{"compound": "rhombohedral NiMgO3", "space_group": "R-3, no. 148", "method": "r2SCAN+U", "phonon cutoff frequency [1/cm]": 719, "frequency of the highest longitudinal optical (LO) mode at the Γ point [1/cm]": 709, "mean phonon frequency [1/cm]": 441, "Debye temperature θ_D from the average phonon frequency [K]": 845, "maximum phonon gap [1/cm]": 27, "zero-point energy (ZPE) [meV per atom]": 81.9}
{"compound": "rhombohedral ErCsS2", "space_group": "R-3m, no. 166", "method": "r2SCAN+rVV10", "phonon cutoff frequency [1/cm]": 297, "frequency of the highest longitudinal optical (LO) mode at the Γ point [1/cm]": 297, "mean phonon frequency [1/cm]": 155, "Debye temperature θ_D from the average phonon frequency [K]": 297, "maximum phonon gap [1/cm]": 37, "zero-point energy (ZPE) [meV per atom]": 28.8}
{"compound": "Cs2Sn2O3", "space_group": "Pnma", "method": "r2SCAN+rVV10", "phonon cutoff frequency [1/cm]": 648, "mean phonon frequency [1/cm]": 216, "Debye temperature θ_D from the average phonon frequency [K]": 415, "maximum phonon gap [1/cm]": 87, "zero-point energy (ZPE) [meV per atom]": 40.2, "specific heat at constant volume at 298 K [J/g·K]": 0.277}
{"compound": "K2Mg3Cl8", "space_group": "C2/m", "method": "r2SCAN+rVV10", "phonon cutoff frequency [1/cm]": 380, "frequency of the highest longitudinal optical (LO) mode at the Γ point [1/cm]": 380, "mean phonon frequency [1/cm]": 174, "Debye temperature θ_D from the average phonon frequency [K]": 334, "maximum phonon gap [1/cm]": 0, "zero-point energy (ZPE) [meV per atom]": 32.4}
{"compound": "Ba2Cu2ZrS5", "space_group": "C2/m", "method": "DFT (r2SCAN)", "phonon cutoff frequency [1/cm]": 335, "frequency of the highest longitudinal optical (LO) mode at the Γ point [1/cm]": 334, "mean phonon frequency [1/cm]": 172, "Debye temperature θ_D from the average phonon frequency [K]": 331, "maximum phonon gap [1/cm]": 10, "zero-point energy (ZPE) [meV per atom]": 32.0}
{"compound": "InPO4", "space_group": "I41/amd", "method": "DFT (r2SCAN)", "phonon cutoff frequency [1/cm]": 1182, "frequency of the highest longitudinal optical (LO) mode at the Γ point [1/cm]": 1182, "mean phonon frequency [1/cm]": 474, "Debye temperature θ_D from the average phonon frequency [K]": 910, "maximum phonon gap [1/cm]": 287, "zero-point energy (ZPE) [meV per atom]": 88.2}
{"compound": "monoclinic TiMg3BaN4", "space_group": "Cm, no. 8", "method": "DFT (r2SCAN)", "phonon cutoff frequency [1/cm]": 783, "frequency of the highest longitudinal optical (LO) mode at the Γ point [1/cm]": 783, "mean phonon frequency [1/cm]": 365, "Debye temperature θ_D from the average phonon frequency [K]": 700, "maximum phonon gap [1/cm]": 6, "zero-point energy (ZPE) [meV per atom]": 67.9}
{"compound": "CrNb4S8", "space_group": "P63/mmc", "method": "DFT (r2SCAN)", "phonon cutoff frequency [1/cm]": 408, "mean phonon frequency [1/cm]": 268, "Debye temperature θ_D from the average phonon frequency [K]": 514, "maximum phonon gap [1/cm]": 21, "zero-point energy (ZPE) [meV per atom]": 49.8, "specific heat at constant volume at 298 K [J/g·K]": 0.411}
{"compound": "trigonal HgAsP", "space_group": "P3m1, no. 156", "method": "r2SCAN+rVV10", "phonon cutoff frequency [1/cm]": 429, "mean phonon frequency [1/cm]": 156, "Debye temperature θ_D from the average phonon frequency [K]": 299, "maximum phonon gap [1/cm]": 155, "zero-point energy (ZPE) [meV per atom]": 29.0, "specific heat at constant volume at 298 K [J/g·K]": 0.226}
{"compound": "monoclinic In3MnMg2S8", "space_group": "C2/m, no. 12", "method": "DFT (r2SCAN)", "remark": "may be too low, without LO-TO splitting", "phonon cutoff frequency [1/cm]": 384}
{"compound": "triclinic NbLiCs2S4", "space_group": "P-1, no. 2", "method": "r2SCAN+rVV10", "phonon cutoff frequency [1/cm]": 486, "frequency of the highest longitudinal optical (LO) mode at the Γ point [1/cm]": 486, "mean phonon frequency [1/cm]": 186, "Debye temperature θ_D from the average phonon frequency [K]": 356, "maximum phonon gap [1/cm]": 70, "zero-point energy (ZPE) [meV per atom]": 34.5}
{"compound": "monoclinic CsOH·3H2O", "space_group": "P2_1/c, no. 14", "method": "r2SCAN+rVV10", "phonon cutoff frequency [1/cm]": 3540, "frequency of the highest longitudinal optical (LO) mode at the Γ point [1/cm]": 3540, "mean phonon frequency [1/cm]": 1097, "Debye temperature θ_D from the average phonon frequency [K]": 2104, "maximum phonon gap [1/cm]": 795, "zero-point energy (ZPE) [meV per atom]": 204.0}
{"compound": "monoclinic wolframite-type copper tungstate", "method": "DFT (r2SCAN)", "phonon cutoff frequency [1/cm]": 935, "frequency of the highest longitudinal optical (LO) mode at the Γ point [1/cm]": 935, "mean phonon frequency [1/cm]": 383, "Debye temperature θ_D from the average phonon frequency [K]": 734, "maximum phonon gap [1/cm]": 46, "zero-point energy (ZPE) [meV per atom]": 71.2}
{"compound": "ScFe4P2", "space_group": "P42/mnm", "method": "DFT (r2SCAN)", "phonon cutoff frequency [1/cm]": 433, "mean phonon frequency [1/cm]": 230, "Debye temperature θ_D from the average phonon frequency [K]": 441, "maximum phonon gap [1/cm]": 22, "zero-point energy (ZPE) [meV per atom]": 42.7, "specific heat at constant volume at 298 K [J/g·K]": 0.471}
{"compound": "cubic Cr5AlSe8", "space_group": "F-43m, no. 216", "method": "DFT (r2SCAN)", "phonon cutoff frequency [1/cm]": 332, "frequency of the highest longitudinal optical (LO) mode at the Γ point [1/cm]": 330, "mean phonon frequency [1/cm]": 184, "Debye temperature θ_D from the average phonon frequency [K]": 352, "maximum phonon gap [1/cm]": 32, "zero-point energy (ZPE) [meV per atom]": 34.1}
{"compound": "delafossite CuCoO2", "space_group": "R-3m", "method": "r2SCAN+U", "phonon cutoff frequency [1/cm]": 766, "frequency of the highest longitudinal optical (LO) mode at the Γ point [1/cm]": 766, "mean phonon frequency [1/cm]": 416, "Debye temperature θ_D from the average phonon frequency [K]": 797, "maximum phonon gap [1/cm]": 42, "zero-point energy (ZPE) [meV per atom]": 77.3}
{"compound": "8H-zinc sulfide", "space_group": "P6_3mc, no. 186", "method": "DFT (r2SCAN)", "phonon cutoff frequency [1/cm]": 343, "mean phonon frequency [1/cm]": 214, "Debye temperature θ_D from the average phonon frequency [K]": 411, "maximum phonon gap [1/cm]": 64, "zero-point energy (ZPE) [meV per atom]": 39.8, "specific heat at constant volume at 298 K [J/g·K]": 0.461, "experimental value": "ZnS (cubic, F-43m): Debye temperature = 330 K"}
{"compound": "tetragonal GaAuSe2", "space_group": "P4_2/m, no. 84", "method": "r2SCAN+rVV10", "phonon cutoff frequency [1/cm]": 285, "mean phonon frequency [1/cm]": 140, "Debye temperature θ_D from the average phonon frequency [K]": 268, "maximum phonon gap [1/cm]": 7, "zero-point energy (ZPE) [meV per atom]": 26.0, "specific heat at constant volume at 298 K [J/g·K]": 0.223}
{"compound": "monoclinic MoCa3O6", "space_group": "P2_1/c, no. 14", "method": "DFT (r2SCAN)", "phonon cutoff frequency [1/cm]": 785, "mean phonon frequency [1/cm]": 334, "Debye temperature θ_D from the average phonon frequency [K]": 642, "maximum phonon gap [1/cm]": 34, "zero-point energy (ZPE) [meV per atom]": 62.2, "specific heat at constant volume at 298 K [J/g·K]": 0.630}
{"compound": "cubic Cs2Ba2C3O9", "space_group": "I2_13, no. 199", "method": "DFT (r2SCAN)", "phonon cutoff frequency [1/cm]": 1488, "frequency of the highest longitudinal optical (LO) mode at the Γ point [1/cm]": 1484, "mean phonon frequency [1/cm]": 463, "Debye temperature θ_D from the average phonon frequency [K]": 888, "maximum phonon gap [1/cm]": 444, "zero-point energy (ZPE) [meV per atom]": 86.1}
{"compound": "BaSiN2", "space_group": "Cmce", "method": "DFT (r2SCAN)", "phonon cutoff frequency [1/cm]": 1077, "mean phonon frequency [1/cm]": 426, "Debye temperature θ_D from the average phonon frequency [K]": 817, "maximum phonon gap [1/cm]": 91, "zero-point energy (ZPE) [meV per atom]": 79.2, "specific heat at constant volume at 298 K [J/g·K]": 0.359}
{"compound": "Ag4MnSb2S6", "space_group": "P21/c", "method": "DFT (r2SCAN)", "phonon cutoff frequency [1/cm]": 344, "mean phonon frequency [1/cm]": 155, "Debye temperature θ_D from the average phonon frequency [K]": 297, "maximum phonon gap [1/cm]": 14, "zero-point energy (ZPE) [meV per atom]": 28.8, "specific heat at constant volume at 298 K [J/g·K]": 0.330}
{"compound": "hexagonal diamond Si", "space_group": "P63/mmc", "method": "DFT (r2SCAN)", "phonon cutoff frequency [1/cm]": 513, "mean phonon frequency [1/cm]": 335, "Debye temperature θ_D from the average phonon frequency [K]": 643, "maximum phonon gap [1/cm]": 0, "zero-point energy (ZPE) [meV per atom]": 62.4, "specific heat at constant volume at 298 K [J/g·K]": 0.703, "experimental value": "Si (phase not stated): Debye temperature = 658 K (1 to 100 K, calorimetric)"}
{"compound": "zirconium nickel tin half-Heusler", "method": "DFT (r2SCAN)", "phonon cutoff frequency [1/cm]": 256, "frequency of the highest longitudinal optical (LO) mode at the Γ point [1/cm]": 256, "mean phonon frequency [1/cm]": 175, "Debye temperature θ_D from the average phonon frequency [K]": 336, "maximum phonon gap [1/cm]": 0, "zero-point energy (ZPE) [meV per atom]": 32.6, "experimental value": "Debye temperature = 398 K (from elastic constants, speeds of sound)"}